Calculated properties

* Li₂NaTa₃O₉ (lithium sodium tantalum oxide) (P-3m1): r2SCAN+D3(BJ)-ATM enthalpy of formation -2.84 eV atom⁻¹
* Sc₈Se₇S₅ (C2): PET-MAD-S 1.6 (machine-learned potential) enthalpy of formation -2.08 eV atom⁻¹
* ScNi₄In intermetallic (F-43m): DFT-HSE06 enthalpy of formation -0.36 eV atom⁻¹
* MoGe (molybdenum germanide) (P2₁3): DFT-HSE06 enthalpy of formation -0.10 eV atom⁻¹
* TiNbGe₂Si₂ (C2): DFT-r2SCAN enthalpy of formation -0.42 eV atom⁻¹
* AlGaNP (P1): HSE06+D3(BJ) enthalpy of formation -0.53 eV atom⁻¹
* CaPdO3 (Cmcm): DFT (LDA) enthalpy of formation -1.93 eV atom⁻¹
* Ag₆In intermetallic (C2/m): SG4 enthalpy of formation -0.04 eV atom⁻¹
* Pt₂CuZn intermetallic (Pmmm): DFT (LDA) (remark: doubtful: it includes the strain energy of another functional's geometry) enthalpy of formation -0.34 eV atom⁻¹
* LiZrPdGa intermetallic (F-43m): PET-OMAD-S (machine-learned potential) enthalpy of formation -0.63 eV atom⁻¹
* HfNb₃N₄ (hafnium niobium nitride) (I4/mmm): BEEF-vdW enthalpy of formation -1.10 eV atom⁻¹
* Ta₅Al intermetallic (Cmmm): AM05 (remark: doubtful: it includes the strain energy of another functional's geometry) enthalpy of formation -0.05 eV atom⁻¹
* Cd₃HgSe₃Te (P3m1): DFT (LDA) enthalpy of formation -0.41 eV atom⁻¹
* HgMg2ZnSeTe3 (Amm2): DFT-PBEsol enthalpy of formation -0.58 eV atom⁻¹
* InAl₅N₄Sb₂ (R3): DFT-PBEsol enthalpy of formation -0.48 eV atom⁻¹
* Ti6ZnAl (Pm-3): PET-OMAD-S (machine-learned potential) enthalpy of formation -0.18 eV atom⁻¹
* InGa₄P₅ (indium gallium phosphide) (I-4m2): DFT-HSE06 enthalpy of formation -0.46 eV atom⁻¹
* Co2RuSi2 (I4/mmm): DFT (LDA) (remark: doubtful: it includes the strain energy of another functional's geometry) enthalpy of formation -0.20 eV atom⁻¹
* Y₃Sc₂InN₆ (yttrium scandium indium nitride) (Cmmm): TPSS (remark: doubtful: it includes the strain energy of another functional's geometry) enthalpy of formation -1.48 eV atom⁻¹
* InTiGa2 (P4/mmm): RPA@r2SCAN enthalpy of formation -0.18 eV atom⁻¹
* LiN₃ (lithium nitride) (C2/m): WC (remark: doubtful: it includes the strain energy of another functional's geometry) enthalpy of formation -0.17 eV atom⁻¹; vs experiment: formation enthalpy = 10.79 kJ/mol (thermochemical measurement)
* HfZr2Co6Sn3 (Immm): PET-OMat-S (machine-learned potential) enthalpy of formation -0.40 eV atom⁻¹
* Hg₃Zn₂S₅ (mercury zinc sulfide) (R3m): DFT (LDA) (remark: doubtful: it includes the strain energy of another functional's geometry) enthalpy of formation -0.46 eV atom⁻¹
* YTiRu₂ intermetallic (P4/mmm): vdW-DF-cx enthalpy of formation -0.47 eV atom⁻¹